DFT results

HSE06+D3 gives Ga3TeSeS (Cm, No. 8) a volume of 26 Å3/atom. r2SCAN+D3(BJ) predicts that Ni10As2Te3Se (Amm2, No. 38) has a volume of 16 Å3/atom. HSE06+D3 gives MgGa2Te4 (R-3m, No. 166) a volume of 31 Å3/atom. Stillinger-Weber (force field) gives CdZn5Se4TeS (P3, No. 143) a volume of 24 Å3/atom. PET-OMAD-S (machine-learned potential) gives HfTiSi4 (F222, No. 22) a volume of 15 Å3/atom. DFT-r2SCAN predicts that HfMo3 (Immm, No. 71) has a volume of 17 Å3/atom. r2SCAN+D3(BJ) gives La6Sn3O2 (I4/mmm, No. 139) a volume of 29 Å3/atom. DFT-r2SCAN predicts that PtNiO2 (R-3m) (remark: not the ground state) has a volume of 11 Å3/atom. DFT-HSE06 predicts that Zn2SeS (R3m) has a volume of 21 Å3/atom. SevenNet-l3i5 (machine-learned potential) predicts that PtNi2Si3 (R3m, No. 160) has a volume of 14 Å3/atom. DFT-r2SCAN predicts that LaIrRhSb2 (P4/nmm) has a volume of 22 Å3/atom. DFT-PBEsol gives HgMgTe2 (R3m, No. 160) a volume of 34 Å3/atom. r2SCAN+rVV10 predicts that Ti3FeRu5Si3 (Imm2, No. 44) has a volume of 13 Å3/atom. DFT-PBEsol gives NbFeGe (Pnma, No. 62) a volume of 14 Å3/atom. MS1 predicts that CsCl-type PdMg (Pm-3m) has a volume of 16 Å3/atom. In experiments on it, the volume is 15.19 Å³/atom (diffraction). PET-OMat-S (machine-learned potential) predicts that Pt4Ni4Ga (I4/mmm, No. 139) has a volume of 13 Å3/atom.